First-principles data

Within r2SCAN, Au₄O₃ (space group I4₁/amd) is found to have a lowest zone-center optical phonon frequency (negative if imaginary) of -249.8 cm-1.
Sn₂HfS₃Se₃ (space group P3m1) was studied in rVV10, where its lowest zone-center optical phonon frequency (negative if imaginary) equals 18.32 cm-1.
Within PBEsol, TiSiO₄ (space group Pnc2) is found to have a lowest zone-center optical phonon frequency (negative if imaginary) of 176.7 cm-1, an average electronic part of the relative permittivity of 5.641 and a direction-averaged n(0) of 2.375.
Within PBEsol, MgHg₂S₃ (space group Imm2) is found to have a lowest zone-center optical phonon frequency (negative if imaginary) of 28.16 cm-1, a lattice thermal conductivity (κxx + κyy + κzz)/3 at room temperature of 1.596 W/m-K and an isotropic average of the lattice thermal conductivity tensor at room temperature in the absence of isotopic disorder of 1.611 W/m-K.
Y₃SbS₂ (space group Immm) was studied in PBEsol, where its lowest zone-center optical phonon frequency (negative if imaginary) equals 70.54 cm-1.
Within Stillinger-Weber (force field), Hg₄Se₃Te (space group R3m) (-2.4% biaxial strain parallel to (112̄0)) is found to have a lowest zone-center optical phonon frequency (negative if imaginary) of 28.38 cm-1.
Within PBEsol, Ga3SbN3As (space group P3m1) (on the lattice of Ga3AlN3As) is found to have a lowest zone-center optical phonon frequency (negative if imaginary) of -74.05 cm-1.
W₂Cr₃Fe (space group Amm2) was studied in PBEsol, where its lowest zone-center optical phonon frequency (negative if imaginary) equals 127.6 cm-1.
Within PET-OMat-S (machine-learned potential), BaCa₂SeO₆ (space group R3̄) (+2% equibiaxial strain in (0001), other strain components zero) is found to have a lowest zone-center optical phonon frequency (negative if imaginary) of 44.99 cm-1.
Rb₃LaCl₆ (space group C2/m) was studied in r2SCAN, where its lowest zone-center optical phonon frequency (negative if imaginary) equals -25.53 cm-1, its average electronic part of the relative permittivity equals 2.354 and its direction-averaged n(0) equals 1.534.
Y₂ScMg (space group P4mm) was studied in HSE06, where its lowest zone-center optical phonon frequency (negative if imaginary) equals 95.91 cm-1.
Within HSE06, Ta₃Pt (space group Pm3̄n) is found to have a lowest zone-center optical phonon frequency (negative if imaginary) of 52.10 cm-1.
Within BLYP, PtCu3 (space group Pm-3m) is found to have a lowest zone-center optical phonon frequency (negative if imaginary) of 111.5 cm-1.
Within PBEsol, Sn₃Pb₃Si₂ (space group P3m1) (-0.5% biaxial strain parallel to (0001)) is found to have a lowest zone-center optical phonon frequency (negative if imaginary) of 17.57 cm-1.
Ti₃Ta₂NbMn₃Ru₃ (space group Cmm2) was studied in HSE06, where its lowest zone-center optical phonon frequency (negative if imaginary) equals 124.2 cm-1.
Within r2SCAN, ZrTaMo₂Ge₂ (space group P4mm) is found to have a lowest zone-center optical phonon frequency (negative if imaginary) of 89.20 cm-1.
Ag2Ga2Se3Te (space group C2) was studied in PET-OMat-S (machine-learned potential), where its lowest zone-center optical phonon frequency (negative if imaginary) equals 27.16 cm-1.
Within HSE06, ZrAg2Au (space group I4/mmm) is found to have a lowest zone-center optical phonon frequency (negative if imaginary) of 98.11 cm-1.
Within LDA, tetradymite-type Sb2SeTe2 (space group R-3m) (at 4 GPa) is found to have a lowest zone-center optical phonon frequency (negative if imaginary) of 59.59 cm-1.
Cu₂GaAlSeS₃ (space group P1) was studied in PBEsol, where its lowest zone-center optical phonon frequency (negative if imaginary) equals 73.53 cm-1.
Sr2PbO4-type Cd₂SnO₄ (+1.5% uniaxial strain parallel to [001]) was studied in PBEsol, where its lowest zone-center optical phonon frequency (negative if imaginary) equals 74.86 cm-1, its lattice thermal conductivity (κxx + κyy + κzz)/3 at room temperature equals 5.562 W/m-K and its isotropic average of the lattice thermal conductivity tensor at room temperature in the absence of isotopic disorder equals 5.608 W/m-K.
Within r2SCAN+D3(BJ), CdSnGeZnO₄ (space group Pm) is found to have a lowest zone-center optical phonon frequency (negative if imaginary) of 59.40 cm-1.
Within PBEsol, SrCoO₆Br (space group P312) is found to have a lowest zone-center optical phonon frequency (negative if imaginary) of 124.3 cm-1.
Within PBEsol, NaO2Cl (space group C2/c) (+1% uniaxial strain along [001], other dimensions held) is found to have a lowest zone-center optical phonon frequency (negative if imaginary) of 64.07 cm-1, an average electronic part of the relative permittivity of 2.667 and a direction-averaged n(0) of 1.633.
Within r2SCAN, Fr₂KBiH₂F₄ (space group I4/mmm) is found to have a lowest zone-center optical phonon frequency (negative if imaginary) of -30.44 cm-1, an average electronic part of the relative permittivity of 2.885, a direction-averaged n(0) of 1.698 and an optical birefringence (extraordinary minus ordinary) of 0.187.
Within HISS, SrCuO6I (space group P312) (+0.75% uniaxial strain along [1-100]) is found to have a lowest zone-center optical phonon frequency (negative if imaginary) of 126.2 cm-1.
Within r2SCAN, α-quartz GeO2 (space group P3121) (-1.6% uniaxial strain along [1-100]) is found to have a lowest zone-center optical phonon frequency (negative if imaginary) of 121.5 cm-1, an average electronic part of the relative permittivity of 2.965 and a direction-averaged n(0) of 1.722. In the lab, unstrained GeO2 (P42/mnm) shows an electronic permittivity of 4.1 (in the basal plane). In the lab, unstrained GeO2 (quartz, P3121) shows a refractive index of 1.735.
Within r2SCAN, Ga4NP2As (space group I-42m) (+1.8% shear strain between [110] and [001]) is found to have a lowest zone-center optical phonon frequency (negative if imaginary) of 108.3 cm-1.
Within PBEsol, SrZnNBr (space group R3̄m) is found to have a lowest zone-center optical phonon frequency (negative if imaginary) of -55.33 cm-1, an average electronic part of the relative permittivity of 6.695 and a direction-averaged n(0) of 2.587.
Within r2SCAN, stannite Cu₂CdGeTe₄ (using the Cu₂ZnGeTe₄ cell parameters) is found to have a lowest zone-center optical phonon frequency (negative if imaginary) of 38.42 cm-1.
Within rVV10, Zr₃SSe₅ (space group P3m1) (P = 4 GPa) is found to have a lowest zone-center optical phonon frequency (negative if imaginary) of 32.22 cm-1.
hexagonal-diamond Ge (space group P63/mmc) was studied in AM05, where its lowest zone-center optical phonon frequency (negative if imaginary) equals 50.48 cm-1.